* ScPb2SbO6 in P4/mmm, P4/mmm order with 67% unlike pairs: PET-OMat-S (machine-learned potential) atomic volume 13.8 Å³/atom
* BST50 (BaSrTi2O6) in #107, +3% shear deformation between [001] and [100]: LDA (remark: doubtful) energy difference ΔE with respect to the unstrained lattice 4.285 meV atom⁻¹, stress in shear 3.822 GPa
* Ga2TeSe in R3m, -2% biaxial strain in the (0001) plane: PBE+D3(BJ) calculated energy band gap 0.52 eV; vs experiment: GaTe0.5Se0.5 (alloy, monoclinic, C2/m): band gap = 1.8 eV (nanostructure, photoluminescence)
* rock-salt rubidium bromide: LDA harmonic mean of the directional hole effective masses 1.249 mₑ
* InLuO3 in #155: PBEsol conduction-band effective mass 0.26 mₑ
* B4C8EuSm in #123: PBE+U ΔE_f 0.96 eV/atom
* AlAs3GaIn in #156: PET-OMat-S (machine-learned potential) (remark: without LO-TO splitting) top zone-centre optical mode 345 cm-1
* AlGaIn2Sb4 in #160: MACE-MPA-0 (machine-learned potential) ΔE_f -0.13 eV/atom
* elpasolite CLYC: PET-OMat-S (machine-learned potential) atomic volume 29.9 Å³/atom; vs experiment: volume = 28.82 Å³/atom (diffraction)
* In2N4ScY in #69, under uniaxial strain of -1.5% in the [010] direction: PET-OMat-S (machine-learned potential) energy difference ΔE with respect to the unstrained lattice 1.881 meV atom⁻¹, σ (uniaxial, tension positive) -3.092 GPa
* PtSiZr in #62: PBE longest center-to-vertex distance in the Zr coordination polyhedron 3.503 angstrom
* InN4ScY2 in #47: PBE atomic volume 13.6 Å³/atom
* CoRuNi2Ge4 in Pm, -2.4% uniaxial strain along [010]: PBEsol atomic volume 13.3 Å³/atom
* cesium lithium tungstate (CsLiWO4) in #82: PBE static dielectric constant 6.3
* Er2TbFe in Pnma: PBE ΔE_f -0.02 eV/atom
* lanthanum rhodate (LaRhO3) in #167: RPBE calculated energy band gap 0.64 eV; vs experiment: LaRhO3 (Pnma): band gap = 1.35 eV